PdCd₃ (Fmmm) was studied in r2SCAN+SOC, where its V/N equals 18.5 Å^3/atom.
MgCd2S3 (P-3m1) (-0.5% biaxial strain in the (0001) plane) was studied in PBEsol, where its V/N equals 18.9 Å^3/atom.
Within r2SCAN+rVV10, TiVO₃ (R3c) (remark: not the ground state) is found to have a V/N of 10.3 Å^3/atom.
Within PBEsol, Cs3TaO8 (I-42m) is found to have a V/N of 18.6 Å^3/atom.
LiAuO2 (C2/m) was studied in SevenNet-l3i5+D3(BJ) (machine-learned potential), where its V/N equals 11.4 Å^3/atom.
ordered YSb₀.₅As₀.₅ (P4/mmm) was studied in LAK, where its V/N equals 28.4 Å^3/atom.
B2 VRu (Pm3̄m) (under biaxial strain of +3% in the (110) plane) was studied in rev-vdW-DF2, where its V/N equals 13.7 Å^3/atom. When unstrained VRu (Pm-3m) is measured, the volume is 13.37 Å³/atom (diffraction).
SbTe₅ (P2/m) was studied in LDA, where its V/N equals 31.3 Å^3/atom.